cubic AlPt₄Ti in F4̄3m, no. 216 by r2SCAN meta-GGA => density 14.34 g/cm³, mean distance to the nearest neighbour 2.745 Å, lattice constant a 7.343 Å, mean distance from the Pt site to its 6 nearest neighbours 2.596 Å
diamond (C) by DFT (PBEsol) => density 3.551 g/cm³, mean distance to the nearest neighbour 1.539 Å, lattice constant a 3.555 Å, mean distance from the C site to its 4 nearest neighbours 1.539 Å [experimental value: density 3.51 g/cm³ (cubic), a = 3.567 Å (diamond, natural diamond)]
hexagonal LaTe in P6₃/mmc, no. 194 by DFT (PBE) => density 6.358 g/cm³, mean distance to the nearest neighbour 3.274 Å, lattice constant a 4.455 Å, lattice constant c 8.101 Å, mean distance from the La site to its 6 nearest neighbours 3.274 Å [experimental value: LaTe (cubic, Fm-3m): density 6.68 g/cm³ (theoretical density)]
orthorhombic TaAu₃Se₂Te₂ in Cmm2, no. 35 by DFT (PBEsol) => density 8.679 g/cm³, mean distance to the nearest neighbour 2.568 Å, lattice constant a 8.424 Å, lattice constant b 8.837 Å, lattice constant c 6.091 Å, mean distance from the Au site to its 6 nearest neighbours 2.774 Å
trigonal GaInSbAs in P3m1, no. 156 by DFT (PBEsol) => density 5.544 g/cm³, mean distance to the nearest neighbour 2.610 Å, lattice constant a 4.294 Å, lattice constant c 7.152 Å, mean distance from the Sb site to its 4 nearest neighbours 2.718 Å
tetragonal Zr₂Pb₃O₇ in I4/mmm, no. 139 by DFT (PBEsol) => density 8.495 g/cm³, mean distance to the nearest neighbour 2.187 Å, lattice constant a 4.138 Å, lattice constant c 20.92 Å, mean distance from the O site to its 2 nearest neighbours 2.112 Å
trigonal WRuCN in P3m1, no. 156 by r2SCAN meta-GGA => density 12.65 g/cm³, mean distance to the nearest neighbour 2.103 Å, lattice constant a 2.875 Å, lattice constant c 11.40 Å, mean distance from the W site to its 6 nearest neighbours 2.160 Å
orthorhombic Al₂In₂As₃P in Amm2, no. 38 by r2SCAN meta-GGA => density 4.509 g/cm³, mean distance to the nearest neighbour 2.476 Å
Pb2ZrSnO6 in P4mm by DFT (PBE) => density 8.187 g/cm³, mean distance to the nearest neighbour 2.164 Å, lattice constant a 4.172 Å, lattice constant c 8.393 Å, mean distance from the Sn site to its first shell of neighbours 2.009 Å
tetragonal SnBaO₂ in P4mm, no. 99 by rVV10 => density 6.280 g/cm³, mean distance to the nearest neighbour 2.366 Å, lattice constant a 4.336 Å, lattice constant c 4.052 Å
xenotime-type LuPO₄ by DFT (PBE) => density 6.312 g/cm³, mean distance to the nearest neighbour 1.678 Å, lattice constant a 6.883 Å, lattice constant c 5.997 Å, mean distance from the Lu site to its 8 nearest neighbours 2.323 Å [experimental value: density 6.5 g/cm³ (single crystal, Ce-activated), a = 6.783, c = 5.947 Å (diffraction)]
MnP-type PdSi in Pnma by DFT (PBE) => density 7.420 g/cm³, mean distance to the nearest neighbour 2.456 Å, lattice constant a 5.618 Å, lattice constant b 3.471 Å, lattice constant c 6.175 Å, mean distance from the Pd site to its 10 nearest neighbours 2.684 Å [experimental value: density 7.693 g/cm³ (MnP type, X-ray density), a = 5.617, b = 3.391, c = 6.153 Å (diffraction, on the paper's own axes)]
orthorhombic AlInP₂ in Pmn2₁, no. 31 by DFT (PBEsol) => density 3.718 g/cm³, mean distance to the nearest neighbour 2.405 Å, lattice constant a 4.004 Å, lattice constant b 6.932 Å, lattice constant c 6.557 Å, mean distance from the P site to its first shell of neighbours 2.421 Å
tetragonal Sn₂PbBaO₆ in P4/mmm, no. 123 by r2SCAN meta-GGA => density 8.119 g/cm³, mean distance to the nearest neighbour 2.223 Å, lattice constant a 5.809 Å, lattice constant c 4.109 Å, mean distance from the Pb site to its 12 nearest neighbours 2.900 Å
rhombohedral RuTiCN in R3m, no. 160 by r2SCAN meta-GGA => density 7.159 g/cm³, mean distance to the nearest neighbour 2.015 Å, lattice constant a 3.098 Å, lattice constant c 14.65 Å, mean distance from the Ru site to its 6 nearest neighbours 2.202 Å
trigonal GeBi₃SbSe₇ in P3m1, no. 156 by r2SCAN+rVV10 => density 6.930 g/cm³, mean distance to the nearest neighbour 2.846 Å, lattice constant a 4.089 Å, lattice constant c 22.73 Å, mean distance from the Se site to its first shell of neighbours 2.922 Å